First-principles data

PBEsol predicts that Cs2Zn2SbP [P-6m2] has a lowest q = 0 optical phonon frequency ν$_{opt}$ (minus sign if imaginary) of 40.02 cm-1, a reflectance at 589 nm of 32.99 %, an index of refraction at 589 nm of 3.378, an extinction coefficient k at 589 nm of 0.999, an index of refraction at 193 nm of 1.162 and an extinction coefficient k at 193 nm of 1.649. r2SCAN+rVV10 predicts that Zn$_6$HgSe$_7$ [R3m] has an effective mass of electrons of 0.10 m₀. r²SCAN gives rock-salt barium sulfide an arithmetic mean of the Voigt and Reuss shear moduli of 25.92 GPa, a Hill Young's modulus E$_H$ of 65.12 GPa, an elastic stiffness constant C$_{11}$ of 98.45 GPa, an elastic stiffness constant C$_{12}$ of 17.61 GPa and an elastic stiffness constant C$_{44}$ of 19.10 GPa. PBEsol gives Pt$_3$Fe$_2$Mo [P4/mmm] (biaxially strained by -1.6% in the (001) plane) (remark: doubtful) an energy difference ΔE with respect to the unstrained lattice of 9.023 meV atom⁻¹. AM05 predicts that brookite titanium dioxide (shear strain of +6.75% between the [010] and [001] directions) has a calculated E$_g$^dir of 2.433 eV. Measurements on unstrained TiO2 (brookite, Pbca) find a band gap of 3.0 eV. DD-r2SCANH gives Bi$_2$OS$_2$ [P4/nmm] (P = 8 GPa) a calculated E$_g$^dir of 1.097 eV. In experiments on Bi2OS2 (tetragonal layered, CeOBiS2 type, P4/nmm) at ambient pressure, the band gap is 0.99 eV (powder, diffuse reflectance). PET-MAD-S 1.6 (machine-learned potential) gives AlRuTa [Amm2] a volume per atom of 15 Å3/atom. PBEsol gives GaTlZnSe$_2$Te$_2$ [C2] a bulk modulus B of 32 GPa. r²SCAN gives RuBe$_4$Ge [F$\bar{4}$3m] a D(E) averaged from about 0.2 eV below to about 0.2 eV above E$_F$ of 0.145 states/eV per atom, an arithmetic mean of the Voigt and Reuss shear moduli of 73.70 GPa, a Hill Young's modulus E$_H$ of 193.5 GPa, an elastic stiffness constant C$_{11}$ of 359.1 GPa, an elastic stiffness constant C$_{12}$ of 78.28 GPa and an elastic stiffness constant C$_{44}$ of 46.42 GPa. r2SCAN+D3(BJ) gives In3B3N4As2 [Amm2] (remark: doubtful: the result may have an error that comes from the set-up or the analysis) a reflectance at 589 nm of 41.38 %, an index of refraction at 589 nm of 0.821 and an extinction coefficient k at 589 nm of 1.512. TPSS predicts that L12 TiNi3 [Pm-3m] (remark: doubtful: it includes the strain energy of another functional's geometry) has an energy relative to the P63/mmc phase of 17.45 meV atom⁻¹. TM predicts that MgCN2 [R-3m] (-3% uniaxial strain along [0001], other dimensions held) has a hole eff. mass (directional harmonic avg.) of 1.126 m₀, an energy difference ΔE with respect to the unstrained lattice of 13.16 meV atom⁻¹ and a σ$_{uniaxial}$ (tensile > 0) of -12.86 GPa. OFR2 gives ZnCd$_2$Pb$_2$Se$_5$ [Cm] (remark: doubtful: it includes the strain energy of another functional's geometry) a heat of formation of -0.5 eV atom⁻¹. SOGGA predicts that Hf$_2$CuSb$_3$ [P$\bar{4}$m2] (remark: doubtful: the k-mesh, or the interpolation on it, may be too coarse) has a D(E) averaged from about 0.2 eV below to about 0.2 eV above E$_F$ of 0.572 states/eV per atom. HSE06 gives InHCl$_2$ [P2$_1$/m] a calculated E$_g$^dir of 3.215 eV. MGGAC gives Sr$_5$N$_2$Se$_2$ [C2/m] a calculated E$_g$^dir of 1.443 eV. MS-B86bl gives Ni$_4$Ta$_3$ [I4/mmm] (remark: doubtful: it includes the strain energy of another functional's geometry) a heat of formation of -0.3 eV atom⁻¹. r²SCAN predicts that Hg$_4$CdSe$_5$ [I$\bar{4}$] (biaxially strained by -1.5% in the (001) plane) has an energy difference ΔE with respect to the unstrained lattice of 1.606 meV atom⁻¹ and an avg. in-plane stress (+ = tension) of -0.572 GPa. HSE06 predicts that Pt$_9$Zr$_2$Mg [P4/mmm] (biaxially strained by -1% in the (110) plane) has a volume per atom of 16 Å3/atom. r²SCAN predicts that beta′-MoO3 [P21/c] (at 3 GPa) (remark: doubtful) has a hole eff. mass (directional harmonic avg.) of 5.371 m₀. PBEsol predicts that HfMg$_4$GeO$_8$ [C2/m] has a heat of formation of -2.7 eV atom⁻¹. PBEsol gives Zn2Cd2SSeTe2 [Amm2] (-2.4% biaxial strain in the (001) plane, other dimensions held) a hole eff. mass (directional harmonic avg.) of 0.163 m₀, an energy difference ΔE with respect to the unstrained lattice of 12.64 meV atom⁻¹ and an avg. in-plane stress (+ = tension) of -3.067 GPa. G0W0+BSE predicts that lead scandium tantalate [Pmm2] has a refractive index n at 589 nm with electron-hole interaction of 2.615. Experiment gives Pb2ScTaO6 (perovskite) a refractive index of 2.443 (single crystal, at 700 nm, prism critical angle). r²SCAN predicts that Pt$_9$FeCr$_2$ [P4/mmm] has a volume per atom of 15 Å3/atom.